Calculated properties

CdZn4Se4S [Imm2] was studied in HSE06, where its calculated band-gap energy equals 2.30 eV.
Within HSE06, stannite Cu2HgSiTe4 is found to have a calculated band-gap energy of 0.85 eV.
Within HSE06, WOI2Br [C2/m] is found to have a calculated band-gap energy of 1.15 eV.
Within HSEsol, copper hafnium telluride (Cu4HfTe4) [I-42m] is found to have a calculated band-gap energy of 2.05 eV.
Fe3CrV4O16 [C2] was studied in r2SCAN+U, where its calculated band-gap energy equals 2.12 eV.
Within HSE06, SrLaEuNbO6 [P-1] is found to have a calculated band-gap energy of 1.69 eV.
Within r2SCAN, intermetallic Ca3Zn8Al3 [Immm] is found to have a calculated band-gap energy of 0.00 eV.
Within HSE06+D3, GeSiO3 [R-3] is found to have a calculated band-gap energy of 3.63 eV.
Within HSE06, Mg2Te3O8 [C2/c] is found to have a calculated band-gap energy of 4.77 eV.
Within HSE06, W3As2O12 [P21/c] is found to have a calculated band-gap energy of 4.77 eV.
Within HSE06, barium lanthanum bismuth oxide (Ba2LaBiO6) [C2/m] is found to have a calculated band-gap energy of 3.65 eV. When it is measured, the optical gap is 1.77 eV (monoclinic double perovskite, powder, diffuse reflectance).
scandium rhodium oxide (Sc3RhO) [Cmcm] was studied in HSE06, where its calculated band-gap energy equals 0.00 eV.
Within DD-r2SCANH with spin-orbit coupling, Zn2PN3 [Cmc21] is found to have a calculated band-gap energy of 4.82 eV. As measured, it has an optical gap of 3.7 eV (at an unstated temperature, by diffuse reflectance spectroscopy, on a powder).
strontium indium oxide (SrIn2O4) [Pnma] was studied in HSE06, where its calculated band-gap energy equals 3.51 eV. Experimentally, it has a band gap of 3.6 eV (tunnel structure).
titanium molybdenum sulfide (TiMoS3) [P21/m] was studied in r2SCAN, where its calculated band-gap energy equals 0.00 eV.
Y6MnSi2S14 [P3] was studied in r2SCAN, where its calculated band-gap energy equals 1.68 eV.
Within r2SCAN, rubidium tin oxide (Rb8SnO6) [P63cm] is found to have a calculated band-gap energy of 1.64 eV.
Within r2SCAN+rVV10, lanthanum zinc telluride (La4ZnTe3) [Cmmm] is found to have a calculated band-gap energy of 0.00 eV.
Within HSEsol, scandium indium telluride (ScInTe3) [Cmc21] is found to have a calculated band-gap energy of 1.18 eV.
Within HSE06, zincospiroffite (Zn2Te3O8) is found to have a calculated band-gap energy of 4.83 eV. As measured, Zn2Te3O8 (C2/c) has a band gap of 3.75 eV (single crystal, optical absorption).
Within HSEsol, LiGaSi2Se6 [Cc] is found to have a calculated band-gap energy of 3.06 eV.
Within r2SCAN, lanthanum indium telluride (La2InTe) [Cmcm] is found to have a calculated band-gap energy of 0.00 eV.
barium aluminum telluride (BaAl2Te4) [P4/nbm] was studied in HSE06, where its calculated band-gap energy equals 2.26 eV.
Within HSE06, ordered In0.125Al0.875As [F-43m] is found to have a calculated band-gap energy of 2.06 eV.